[HSE06] BaSrGaNbO6 in F-43m, 1 + 1 superlattice: density = 6.353 g/cm³, mean distance to the nearest neighbour = 2.149 Å, lattice constant a = 7.967 Å, mean distance from Ba to its 12 nearest neighbours = 2.817 Å, mean distance from Sr to its 12 nearest neighbours = 2.817 Å
[LDA] Si2Ge2N4SO in Cm, 1 + 1 superlattice: calculated band gap = 3.18 eV
[r²SCAN] CoPt2 in I4/mmm: calculated band gap = 0.00 eV
[mBEEF] Y2BiO2 in I4/mmm (remark: doubtful): refractive index at 589 nm = 0.957, extinction coefficient at 589 nm = 0.253
[PBEsol+DMFT] Mn10FeCo in Cmmm, 1 + 1 superlattice: calculated band gap = 0.00 eV
[r²SCAN+D4] Cs2AuCuTe2 in C2/m (remark: doubtful): hole mass (harmonic mean over directions) = 0.436 m_e
[PBEsol] NaCuMnTe2 in P3m1: formation energy = -0.28 eV/atom
[MVS] SbTeSe in C2/m (remark: doubtful): hole mass (harmonic mean over directions) = 0.233 m_e
[r²SCAN+D3(BJ)] AlGa in Amm2, 1 + 1 superlattice: density of states within about 0.4 eV of the Fermi level = 0.367 states/eV per atom
[LDA] ordered Hf0.5Zr0.5RuN2 in P2/m (remark: doubtful: it includes the strain energy of another functional's geometry): formation energy = -1.07 eV/atom
[MACE-MPA-0 (machine-learned potential)] InGaP2 in Cmmm, 3 + 3 superlattice: volume = 24.9 Å³/atom
[MACE-MPA-0 (machine-learned potential)] Pb2CdSnSe2S2 in Pm, 1 + 1 superlattice: bulk modulus = 45 GPa
[r²SCAN] ZrSeS in R-3m, 2 + 2 superlattice: calculated band gap = 0.82 eV [measured: ZrSeS (P-3m1): band gap 1.46 eV (single crystal, n-type, approximate)]
[rSCAN] CaMgPb2P4 in I-4, 1 + 1 superlattice: volume = 28.6 Å³/atom
[r²SCAN+D3(BJ)] ordered Zr0.5Ti0.5Cl2Br2 in P2, 1 + 1 superlattice (remark: doubtful): hole mass (harmonic mean over directions) = 1.560 m_e
[rMS-RPBEl] ordered KZr0.5Ti0.5O3 in Cm, 1 + 1 superlattice: electron effective mass = 1.54 m_e
[PBEsol] In2NbVO8 in Amm2, 1 + 1 superlattice: calculated band gap = 3.21 eV
[WC] Sc2AuTl in P4/mmm: density of states within about 0.4 eV of the Fermi level = 0.890 states/eV per atom
[vdW-DF-cx] V2RuPt in Pmmm, 2 + 2 superlattice: density of states within about 0.4 eV of the Fermi level = 1.130 states/eV per atom
[AM05] rock-salt strontia in Fm-3m: volume = 16.9 Å³/atom [measured: volume 14.99 Å³/atom (diffraction)]
[r²SCAN+SOC] Ca4Pt4ZnCd in Pmmn, 2 + 2 superlattice (remark: doubtful: it includes the strain energy of another functional's geometry): formation energy = -0.89 eV/atom
[r²SCAN] USbTe in P4/nmm: formation energy = -0.96 eV/atom
[vdW-DF3-opt1] niobium monoarsenide (NbAs) in I4_1md: calculated band gap = 0.00 eV [measured: band gap 0 eV (metallic, no gap)]
[WC] TiRh4ZnCdAl in P4/mmm, 1 + 1 superlattice: density of states within about 0.4 eV of the Fermi level = 0.279 states/eV per atom